DFT results

chalcopyrite silver aluminum ditelluride / HISS / calculated largest eigenvalue gap in the neighborhood of the Fermi level: 2.554 eV / calculated electronic gap between occupied and empty levels: 2.554 eV; vs expt.: band gap = 2.27 eV (chalcopyrite, 300 K)
Ir2RhPt in P4/mmm, tetragonal, Pt_{Ir}⁰ defect, 32-atom cell, chemical potentials of the pure elements / PBEsol / ΔEf: -0.1 eV
wurtzite-derived Zn2PN3 / DD-PBE0 / calculated largest eigenvalue gap in the neighborhood of the Fermi level: 4.445 eV / calculated electronic gap between occupied and empty levels: 4.445 eV; vs expt.: band gap = 3.7 eV (powder, diffuse reflectance)
Hf2Ta2C3 in R3m, neutral Ta-on-Hf antisite (3-fold site), 28-atom cell / HSE06 (remark: doubtful: the average over energy may be far from the value at the Fermi level itself, and can even change the other way) / DOS within ~0.4 eV of EF: 0.307 states/eV per atom
ilmenite nickel titanium trioxide, Ir_{Ti} defect, 1/8 substitution / r2SCAN (remark: not the ground state) / total magnetic moment per cell: 15 μB / maximum local spin moment: 1.629 μB
Sc4FeRh3 in I4/mmm, neutral Sc vacancy, 32-atom cell / TM / DOS within ~0.4 eV of EF: 0.621 states/eV per atom / spin polarisation near the Fermi level: -14.15 % / total magnetic moment per cell: 2.515 μB / maximum local spin moment: 1.832 μB
germanous oxide in Pmn2_1, orthorhombic, nanosheet, thickness of 2 layers / r²SCAN+rVV10 / CBM depth below vacuum: 3.2 eV
V2Pd3 in I4/mmm / MEAM (force field) / polycrystalline shear modulus in the Voigt-Reuss-Hill approximation: 60.12 GPa / Young's modulus E in the Hill approximation: 165.0 GPa / stiffness matrix element C11: 265.3 GPa / stiffness matrix element C12: 156.6 GPa / stiffness matrix element C13: 206.6 GPa / stiffness matrix element C33: 297.3 GPa